Calculated properties

Calculations on Si substituting for Ga (site 2 of 3) in In3Ga3PAs5 (Cm) (1 in 9) with HSE06 hybrid DFT yield a calculated max. energy gap near E_F of 0.639 eV and a calculated ε(lowest unoccupied) − ε(highest occupied) of 0.000 eV.

Calculations on monoclinic InTeI (C2/m, #12) with MN12-SX yield a calculated max. energy gap near E_F of 1.546 eV and a calculated ε(lowest unoccupied) − ε(highest occupied) of 1.546 eV.

As measured, undoped SnO2 (rutile, P42/mnm) has a band gap of 3.5 eV. With DD-r2SCANH, we obtain for Pd(Sn) in rutile SnO2 (P4_2/mnm, #136) (1-in-8 replacement) a calculated max. energy gap near E_F of 3.782 eV and a calculated ε(lowest unoccupied) − ε(highest occupied) of 3.782 eV.

Calculations on neutral V(F) (3-fold site) in orthorhombic Sr2CuF6 (Cmce, #64) (36-atom supercell) with DD-r2SCANH (remark: doubtful) yield a calculated max. energy gap near E_F of 5.699 eV.

With DSH, we obtain for Be(Bi) in hexagonal Bi2Ge3O9 (P6_3/m, #176) (1-in-4 replacement) (remark: doubtful: the moment doesn't fit the electron count, so bands are partly filled on this k-mesh) a calculated max. energy gap near E_F of 5.130 eV, a calculated ε(lowest unoccupied) − ε(highest occupied) of 0.000 eV, a net magnetic moment of the simulation cell (spin only) of 0.500 μ_B and a largest atomic spin magnetic moment of 0.093 μ_B.

With DFT (PBEsol), we obtain for neutral Hf(i) in tetragonal ordered Hf0.75Zr0.25O2 (P-42m, #111) (24-atom supercell) a calculated max. energy gap near E_F of 2.158 eV and a calculated ε(lowest unoccupied) − ε(highest occupied) of 1.167 eV.

With N12-SX, we obtain for Pb(Na) (site 1 of 2) in orthorhombic Na4TlI5 (Immm, #71) (1-in-12 replacement) a calculated max. energy gap near E_F of 2.521 eV, a calculated ε(lowest unoccupied) − ε(highest occupied) of 0.739 eV, a net magnetic moment of the simulation cell (spin only) of 1 μ_B and a largest atomic spin magnetic moment of 0.303 μ_B.

As measured, HgO (Pnma) has a band gap of 1.9 eV (powder). Calculations on monoclinic HgO (C2/c, #15) with HSE06+D3(BJ) yield a calculated max. energy gap near E_F of 2.547 eV and a calculated ε(lowest unoccupied) − ε(highest occupied) of 2.547 eV.

With HSE06 hybrid DFT, we obtain for As substituting for P (site 2 of 2) in RbNaMg2P2 (P4mm) (6.25% As) a calculated max. energy gap near E_F of 1.874 eV and a calculated ε(lowest unoccupied) − ε(highest occupied) of 1.874 eV.

With r2SCAN+rVV10, we obtain for S(O) (site 1 of 3) in monoclinic KGaCr2O8 (C2/m, #12) (1-in-24 replacement) a calculated max. energy gap near E_F of 1.702 eV and a calculated ε(lowest unoccupied) − ε(highest occupied) of 1.702 eV.

With HSE06 hybrid DFT, we obtain for Tl(K) in cubic K2LiCrF6 (Fm-3m, #225) (1-in-8 replacement) a calculated max. energy gap near E_F of 5.255 eV, a calculated ε(lowest unoccupied) − ε(highest occupied) of 5.255 eV, a net magnetic moment of the simulation cell (spin only) of 12 μ_B and a largest atomic spin magnetic moment of 2.855 μ_B.

Calculations on Ti substituting for Si in β-Y2Si2O7 (C2/m) (1 in 6) with HSE06 hybrid DFT yield a calculated max. energy gap near E_F of 6.461 eV and a calculated ε(lowest unoccupied) − ε(highest occupied) of 6.461 eV.

Calculations on a neutral Rb vacancy in Rb2CdNiF6 (Fm-3m) (30-atom cell) with DFT (PBEsol) (remark: not the ground state) yield a calculated max. energy gap near E_F of 1.034 eV and a calculated ε(lowest unoccupied) − ε(highest occupied) of 0.000 eV.

With DFT (PBEsol), we obtain for Cl(Br) (site 1 of 6) in triclinic RbGaBr6 (P1, #1) (5.56% Cl doping) a calculated max. energy gap near E_F of 2.263 eV and a calculated ε(lowest unoccupied) − ε(highest occupied) of 2.263 eV.

Calculations on Bi(Se) in orthorhombic Cd3HgSe2Te2 (Cmm2, #35) (1-in-8 replacement) with HSE06 hybrid DFT yield a calculated max. energy gap near E_F of 0.277 eV and a calculated ε(lowest unoccupied) − ε(highest occupied) of 0.000 eV.

Calculations on Te substituting for Sb (site 4 of 4) in Al3PSb2 (Pm) (1 in 16) with r2SCAN+D3(BJ)-ATM yield a calculated max. energy gap near E_F of 0.989 eV and a calculated ε(lowest unoccupied) − ε(highest occupied) of 0.000 eV.

Calculations on Sr(Ba) in monoclinic Ba2ThAg2Se5 (C2/m, #12) (1-in-6 replacement) with PBE0 yield a calculated max. energy gap near E_F of 2.500 eV and a calculated ε(lowest unoccupied) − ε(highest occupied) of 2.500 eV.

With DFT (PBEsol), we obtain for Al(Hg) (site 1 of 3) in wattersite CrHg5O6 (1-in-10 replacement) a calculated max. energy gap near E_F of 1.106 eV and a calculated ε(lowest unoccupied) − ε(highest occupied) of 0.000 eV.

Calculations on neutral V(O) (site 3 of 3) in monoclinic Sr2AlBiO6 (P2_1/c, #14) (40-atom supercell) with HSE06 hybrid DFT yield a calculated max. energy gap near E_F of 2.165 eV and a calculated ε(lowest unoccupied) − ε(highest occupied) of 2.165 eV.

Calculations on Bi(Mn) in kutnohorite CaMnC2O6 (1-in-4 replacement) with DD-RSH-CAM yield a calculated max. energy gap near E_F of 4.074 eV, a calculated ε(lowest unoccupied) − ε(highest occupied) of 2.047 eV, a net magnetic moment of the simulation cell (spin only) of 16 μ_B and a largest atomic spin magnetic moment of 4.709 μ_B.

In the lab, MnO2 (P42/mnm) shows an ordered moment of 2.34 μB (for Mn). In the lab, MnO2 (pyrolusite, P42/mnm) shows a band gap of 0.25 eV. Calculations on MnO2 (Fd-3m) with HSE06 hybrid DFT (remark: not the ground state) yield a calculated max. energy gap near E_F of 3.043 eV, a calculated ε(lowest unoccupied) − ε(highest occupied) of 3.043 eV and a largest atomic spin magnetic moment of 3.039 μ_B.

Calculations on Cr(Mn) in monoclinic SrMn2F6 (C2/m, #12) (1-in-8 replacement) with HSE06 hybrid DFT (remark: not the ground state) yield a calculated max. energy gap near E_F of 3.422 eV, a calculated ε(lowest unoccupied) − ε(highest occupied) of 3.422 eV, a net magnetic moment of the simulation cell (spin only) of 39 μ_B and a largest atomic spin magnetic moment of 4.412 μ_B.

Calculations on monoclinic In4Ga2P5As (Cm, #8) with HSE06 hybrid DFT yield a calculated max. energy gap near E_F of 1.402 eV and a calculated ε(lowest unoccupied) − ε(highest occupied) of 1.402 eV.

With r2SCAN meta-GGA, we obtain for I(Se) in a sheet of InGaSeTe (1-in-9 replacement) a calculated max. energy gap near E_F of 0.887 eV and a calculated ε(lowest unoccupied) − ε(highest occupied) of 0.000 eV.